Compound & Symmetry & System & Functional & Remark & Result & experimental value \\
\hline
Ni$_{3}$As$_{2}$Te$_{2}$ & C2/m & - & r2SCAN meta-GGA & - & cell volume per atom 18 Å³/atom & - \\
InGaB$_{2}$P$_{4}$ & P1 & - & PET-OMat-S (machine-learned potential) & - & Hill-averaged shear modulus G$_{H}$ 56.84 GPa; VRH Young's modulus 143.1 GPa; maximum phonon frequency at Γ (simulation cell) 638.0 cm^-1; ΔE vs. Amm2 order -5.273 meV atom⁻¹; ν$_{H}$ 0.259; empirical Vickers hardness estimate 8.583 GPa & - \\
Cr$_{4}$Mo$_{3}$ & C2/m & - & DFT-LDA & - & calculated VBM–CBM gap 0.0 eV & - \\
In$_{3}$GaSb$_{4}$ & I2$_{1}$2$_{1}$2$_{1}$ & - & TM & doubtful: it includes the strain energy of another functional's geometry & ΔE vs. P-4m2 order -5.311 meV atom⁻¹ & - \\
CoCu & Pm-3m & - & DFT (PBEsol) & without LO-TO splitting & highest Γ-point phonon frequency 283 cm^-1 & - \\
Hg$_{7}$Ag$_{2}$ & P-31m & - & BEEF-vdW & doubtful: it relaxed to a cell whose proportions differ from the given one's by over 8% & cell volume per atom 26 Å³/atom & - \\
Pb$_{6}$CdSnTe$_{8}$ & P2/m & - & SevenNet-0 (machine-learned potential) & - & cell volume per atom 34 Å³/atom & - \\
B$_{7}$N$_{3}$P$_{3}$As & Imm2 & +1.6% [001] uniaxial strain & r2SCAN meta-GGA & - & calculated minimum direct energy gap 0.579 eV & - \\
HP1-silicon disulfide & - & strained +1.2% in shear between [010] and [100] & N12-SX & - & calculated minimum direct energy gap 4.571 eV; reciprocal of the direction-averaged inverse hole effective mass 1.628 m_e & - \\
WInCl$_{6}$ & F-43m & - & HSE06 hybrid DFT & - & calculated VBM–CBM gap 0.0 eV & - \\
Sc$_{5}$Bi$_{4}$Se & Immm & - & r2SCAN meta-GGA & - & unit cell dimension a 4.160 Å; unit-cell parameter b 5.932 Å; lattice constant c 20.95 Å; calculated density 7.319 g cm⁻³; ⟨d$_{NN}$⟩ 2.923 Å & - \\
C$_{8}$H$_{7}$BrO$_{2}$ & P-1 & - & rVV10 & doubtful & reciprocal of the direction-averaged inverse hole effective mass 2.899 m_e & - \\
NbMo & Pm-3m & - & PBEsol+SOC & - & DOS near E$_{F}$ (about ±0.2 eV) 0.559 states/eV per atom & - \\
Ni & Fm-3m & -0.75% uniaxial strain along [111] & r2SCAN meta-GGA & - & cell volume per atom 10 Å³/atom & unstrained Ni (Fm-3m): volume 10.94 Å³/atom (diffraction) \\
K4NiPdSe4 & C2/m & - & r2SCAN50 & - & calculated VBM–CBM gap 4.0 eV & - \\
Hg3GeS2Se2 & Cmmm & - & DFT-LDA & doubtful: it includes the strain energy of another functional's geometry & formation enthalpy -0.2 eV atom⁻¹ & - \\
Ta$_{3}$Ir$_{2}$PdGaAlIn & Pm & - & r2SCAN meta-GGA & - & cell volume per atom 16 Å³/atom & - \\
double perovskite Sr$_{2}$CoNbO$_{6}$ & Fm-3m & - & PET-OMat-S (machine-learned potential) & - & Hill-averaged shear modulus G$_{H}$ 90.76 GPa; VRH Young's modulus 227.7 GPa; c$_{11}$ 273.7 GPa; c$_{12}$ 94.98 GPa; c$_{44}$ 91.71 GPa; ν$_{H}$ 0.254 & - \\
ZrTaBSn & P3m1 & - & r2SCAN meta-GGA & - & DOS near E$_{F}$ (about ±0.4 eV) 0.384 states/eV per atom & - \\
BaAg$_{2}$C$_{2}$O$_{6}$ & P-3 & - & r2SCAN+rVV10 & - & calculated density 4.776 g cm⁻³; ⟨d$_{NN}$⟩ 1.594 Å; unit cell dimension a 5.570 Å; lattice constant c 6.122 Å; mean distance d$_{avg}$ of the 6 nearest atoms from the Ba site 2.642 Å & - \\
anatase-type stannic oxide & - & - & DFT (PBEsol) & - & cell volume per atom 14 Å³/atom & SnO2 (P42/mnm): volume 11.92 Å³/atom (diffraction) \\
MgNiGa & I4mm & - & PBEsol+DMFT & - & calculated VBM–CBM gap 0.0 eV & - \\
In$_{3}$Ga$_{2}$As$_{5}$ & C2 & - & SevenNet-l3i5 (machine-learned potential) & - & Hill-averaged shear modulus G$_{H}$ 25.21 GPa; VRH Young's modulus 65.19 GPa; ν$_{H}$ 0.293; empirical Vickers hardness estimate 3.807 GPa; polycrystalline longitudinal sound velocity 4.053 km/s; transverse elastic wave velocity in the polycrystal 2.195 km/s & - \\
Zr$_{8}$Pt$_{4}$Zn$_{3}$Hg & Immm & - & MACE-MPA-0 (machine-learned potential) & - & cell volume per atom 19 Å³/atom & - \\